Simulation summary

Formula & Symmetry & Case & Theory & Remark & Result & experiment \\
\hline
NaUO$_4$ & R$\bar{3}$m, rhombohedral & +2.4% biaxial strain in the (0001) plane & PBEsol & - & volume 13.6 Å³/atom & unstrained NaUO4 (R-3m): volume = 13.28 Å³/atom (diffraction) \\
Pd$_8$Sn$_2$Bi & C2/m, monoclinic & - & SevenNet-0 (machine-learned potential) & - & energy of formation -0.41 eV/atom & - \\
V5Ge3 & P63/mcm & +2% uniaxial strain along [1-100] & MS-PBEl & doubtful & net moment 0.27 μB/atom & - \\
ordered Sc$_{0.25}$Al$_{0.75}$N & R3m, rhombohedral & - & LAK & - & theoretical smallest direct gap 3.812 eV & - \\